DFT results

At the GGA-PBE level, As4Cu6Hg3S12 (R3, No. 146) (+0.5% uniaxial strain parallel to [0001]) shows a volume per atom of 21.3 Å^3/atom. In experiments on unstrained As4Cu6Hg3S12 (R3), the volume is 20.31 Å³/atom (diffraction).
According to GGA-PBE, TiHfCN (P4/mmm) (+0.8% uniaxial strain along [001]) has a volume per atom of 11.2 Å^3/atom.
According to GFN1-xTB (tight binding), NaCl-type aluminium arsenide has a volume per atom of 16.6 Å^3/atom. When AlAs (F-43m) is measured, the volume is 22.67 Å³/atom (diffraction).
According to PET-OMat-S (machine-learned potential), HfO4Sn (Cm, No. 8) has a volume per atom of 14.7 Å^3/atom.
At the LDA level, SSeSn (I2_12_12_1, No. 24) (remark: doubtful: it relaxed to a cell whose proportions differ from the given one's by over 8%) shows a volume per atom of 27.0 Å^3/atom.
According to GGA-PBE, LiNa2S6Sc3 (P2/m, No. 10) has a volume per atom of 18.6 Å^3/atom.
According to MACE-MPA-0 (machine-learned potential), CdSnO3 (C2/m) (-1.2% biaxial strain in the (001) plane) has a volume per atom of 14.3 Å^3/atom.
At the MACE-MPA-0 (machine-learned potential) level, CdHg4SeTe4 (R-3m, No. 166) shows a volume per atom of 28.5 Å^3/atom.
According to SevenNet-l3i5 (machine-learned potential), In2NiPdSn4 (P-3m1, No. 164) has a volume per atom of 24.0 Å^3/atom.
According to LAK, HfMoN2 (P-6m2, No. 187) (P = 12 GPa) has a volume per atom of 10.8 Å^3/atom.
At the LDA level, D022 TaAl3 (I4/mmm) (-1% uniaxial strain along [110]) shows a volume per atom of 15.0 Å^3/atom. Experimentally, unstrained TaAl3 (I4/mmm) has a volume of 15.75 Å³/atom (293 K, diffraction).
At the PET-MAD-S 1.6 (machine-learned potential) level, C2TaY (R-3m, No. 166) shows a volume per atom of 13.3 Å^3/atom.
At the GGA-PBE level, K2O7Si2Sr2 (P-3, No. 147) shows a volume per atom of 17.8 Å^3/atom.
At the LDA level, Pt3Cu (Pmmm) (+2.4% uniaxial strain along [001]) shows a volume per atom of 14.1 Å^3/atom.
According to PET-OMAD-S (machine-learned potential), AlAs6BIn4 (C222, No. 21) has a volume per atom of 24.4 Å^3/atom.
At the GGA-PBE level, AlBiGaSb (Pmm2, No. 25) shows a volume per atom of 31.8 Å^3/atom.
At the r²SCAN level, CN3Nb3Ti (P4/mmm, No. 123) (-2% (001) biaxial strain) shows a volume per atom of 10.3 Å^3/atom.
According to PET-OMat-S (machine-learned potential), delafossite palladium cobalt oxide (R-3m, No. 166) has a volume per atom of 10.4 Å^3/atom.
At the GGA-PBEsol level, MgBeO2 (P3m1) (+1.5% uniaxial strain along [1-100]) shows a volume per atom of 9.5 Å^3/atom.
At the r²SCAN level, Sb2B3N5 (R3m) shows a volume per atom of 9.6 Å^3/atom.
At the PET-OMat-S (machine-learned potential) level, N6Ti5Zr (C2/m, No. 12) (-3% (001) biaxial strain) shows a volume per atom of 9.7 Å^3/atom.
At the GGA-PBE level, Hf3Ti4N7 (R-3m) shows a volume per atom of 10.5 Å^3/atom.
At the GGA-PBEsol level, C4Ti3W (Pm-3m, No. 221) shows a volume per atom of 9.9 Å^3/atom.
According to GGA-PBEsol, Pb2TiTaO6 (P4/mmm) (+0.8% uniaxial strain along [110]) has a volume per atom of 12.7 Å^3/atom.
According to GGA-PBEsol, CdO2Zn (P3m1, No. 156) has a volume per atom of 13.8 Å^3/atom.
At the rev-vdW-DF2 level, ReTe4W (P-6m2, No. 187) shows a volume per atom of 25.7 Å^3/atom.
According to MACE-MPA-0 (machine-learned potential), Na6OTe5 (P31m, No. 157) has a volume per atom of 31.7 Å^3/atom.
At the MACE-MPA-0 (machine-learned potential) level, CrHf4N5 (I4/m, No. 87) (-3% (001) biaxial strain) shows a volume per atom of 10.8 Å^3/atom.
At the PET-OMat-S (machine-learned potential) level, monoclinic C5Nb6 (+4.5% (010) biaxial strain) shows a volume per atom of 13.2 Å^3/atom. When unstrained C5Nb6 (C2/m) is measured, the volume is 12.00 Å³/atom (diffraction).
At the LDA level, MgSnO2 (P4mm) shows a volume per atom of 16.7 Å^3/atom.
According to GGA-PBEsol, Hg3S2Se (P-3m1, No. 164) has a volume per atom of 21.2 Å^3/atom.
At the GGA-PBEsol level, Co3Pt3PdZn (P4mm) shows a volume per atom of 13.1 Å^3/atom.